First-principles data

| Compound | Space group | Case | experimental value | Theory | Volume [Å3/atom] |
|---|---|---|---|---|---|
| LaMn2Si2N | Cmmm | uniaxial strain ε = +1% along [100] | - | DFT (PBEsol) | 13.9 |
| In7NAs3Bi3 | R3m | - | - | r2SCAN meta-GGA | 30.5 |
| Lu4SiGeS2 | Cmmm | - | - | r2SCAN meta-GGA | 21.5 |
| Fe2Rh5Cu | I4/mmm | - | - | DFT (PBEsol) | 12.9 |
| D03 Cu3Al | - | - | - | WC | 12.0 |
| Na3PO4 | Pnma | - | - | r2SCAN meta-GGA | 13.7 |
| Ag2O | R-3m | - | Ag2O (Pn-3m): volume = 17.98 Å³/atom (diffraction) | rev-vdW-DF2 | 14.2 |
| KC2N2I | C2/m | uniaxial strain ε = +2% along [010] | - | PET-OMat-S+D3(BJ) (machine-learned potential) | 24.5 |
| ordered Cd0.75Mg0.25S0.5Te0.5 | Pmm2 | -0.8% isotropic strain within the (100) plane | - | PET-OMat-S+D3(BJ) (machine-learned potential) | 28.7 |
| TiAu4 | I4/m | -3% uniaxial strain along [110] | - | SevenNet-0 (machine-learned potential) | 17.4 |
| Cu6Hf2TaAs6 | P-31m | -1.5% isotropic strain within the (11-20) plane | - | PET-OMAD-S (machine-learned potential) | 16.1 |
| BaAl4 | I4/mmm | -0.75% biaxial strain in the (001) plane | - | r2SCAN meta-GGA | 23.3 |
| CaMgCo4 | F-43m | +0.75% uniaxial strain along [001] | - | PET-OMat-S (machine-learned potential) | 14.6 |
| Mg5NiIn | P4/mmm | +0.75% isotropic strain within the (001) plane | - | N12 | 20.1 |
| C4H6AuF6N2P | Pa-3 | -1% uniaxial strain along [110] | unstrained C4H6AuF6N2P (Pa-3): volume = 11.80 Å³/atom (90 K, diffraction) | r2SCAN+D3(BJ) | 11.2 |
| SrEu2Al6Ge6 | P-31m | - | - | DFT (PBEsol) | 21.8 |